IrGe (No. 62), +1% biaxial strain parallel to (001); PET-OMat-S (machine-learned potential); average volume per atom: 16.2 A^3/atom [lab value: unstrained IrGe (Pnma): volume = 15.37 Å³/atom (diffraction)]
L12 Tl$_3$Y; WC; average volume per atom: 25.7 A^3/atom [lab value: volume = 25.63 Å³/atom (diffraction)]
SnNi$_3$ (No. 166); PBE; average volume per atom: 14.3 A^3/atom [lab value: SnNi3 (Fm-3m): volume = 13.37 Å³/atom (diffraction)]
AlLi$_3$ (No. 139); PBE; average volume per atom: 16.9 A^3/atom
Ag3Au3GaSb (R3m); PBE; average volume per atom: 19.0 A^3/atom
Nd2ZnO4 (I4/mmm); PBEsol; average volume per atom: 13.2 A^3/atom
ZrNbC$_2$ (No. 129); PBEsol; average volume per atom: 11.8 A^3/atom
Hg$_2$Pt$_2$O$_7$ (No. 227); PBE; average volume per atom: 12.5 A^3/atom
WCaBa$_2$O$_6$ (No. 87); LDA; average volume per atom: 14.2 A^3/atom [lab value: volume = 14.81 Å³/atom (diffraction)]
CsLuScCAs (Pmm2); PBEsol; average volume per atom: 30.1 A^3/atom
SnGeTe$_2$ (No. 123); rSCAN; average volume per atom: 29.5 A^3/atom
MoIn (No. 221); revPBE; average volume per atom: 18.8 A^3/atom
wurtzite SiGe, -1.6% biaxial strain parallel to (0001); PBEsol; average volume per atom: 20.6 A^3/atom
Ni$_5$CoAuMn (No. 47); SevenNet-0 (machine-learned potential); average volume per atom: 11.8 A^3/atom
Ru$_3$Si$_2$ (No. 187); PET-OMat-S (machine-learned potential); average volume per atom: 14.8 A^3/atom
hcp Tl, -0.5% biaxial strain parallel to (0001); PBEsol (remark: doubtful: the k-mesh, or the interpolation on it, may be too coarse); average volume per atom: 29.1 A^3/atom [lab value: unstrained Tl (P63/mmc): volume = 28.57 Å³/atom (297 K, diffraction)]
CaSn2O5 (Cmcm); r2SCAN; average volume per atom: 14.3 A^3/atom
Ge2Si3C3Sn2 (R3m), +0.8% biaxial strain in the (0001) plane; MACE-MPA-0 (machine-learned potential); average volume per atom: 17.4 A^3/atom
Li6PBi (P-6m2), +0.75% biaxial strain in the (0001) plane; PBE; average volume per atom: 18.3 A^3/atom
Bi$_2$Mg$_2$Ba (No. 164); LDA; average volume per atom: 32.5 A^3/atom [lab value: volume = 33.63 Å³/atom (diffraction)]
monoclinic HfO$_2$ (No. 14); MACE-MPA-0 (machine-learned potential); average volume per atom: 11.8 A^3/atom [lab value: volume = 11.53 Å³/atom (diffraction)]
SnCdSe$_2$ (No. 99); rVV10; average volume per atom: 28.6 A^3/atom
Mn$_8$Er$_3$B$_6$ (No. 69); PBE; average volume per atom: 11.9 A^3/atom
Zn2SeTe (P3m1), +2% biaxial strain in the (10-10) plane; PBE; average volume per atom: 27.2 A^3/atom
ZrN (No. 194), -3% biaxial strain parallel to (0001); PET-OMat-S (machine-learned potential); average volume per atom: 11.6 A^3/atom [lab value: unstrained ZrN (Fm-3m): volume = 11.99 Å³/atom (diffraction)]
InB$_2$AlP$_4$ (No. 38), +1% uniaxial strain parallel to [001]; PBEsol; average volume per atom: 16.6 A^3/atom
TaTi (No. 25); PET-MAD-S 1.6 (machine-learned potential); average volume per atom: 17.5 A^3/atom
ScLa$_3$ (No. 44); BLYP; average volume per atom: 36.1 A^3/atom
ZrFe$_2$BaO$_6$ (No. 123); r2SCAN (remark: doubtful); average volume per atom: 11.4 A^3/atom
ZrO$_2$ (No. 137); PET-MAD-S 1.6+D3(BJ) (machine-learned potential); average volume per atom: 11.2 A^3/atom [lab value: volume = 11.16 Å³/atom (diffraction)]
TiSiC2 (P3m1), +1.5% uniaxial strain along [1-100]; PBE; average volume per atom: 11.9 A^3/atom
C14 Co$_2$Ta; PBEsol; average volume per atom: 12.3 A^3/atom [lab value: Co2Ta (Fd-3m): volume = 12.59 Å³/atom (diffraction)]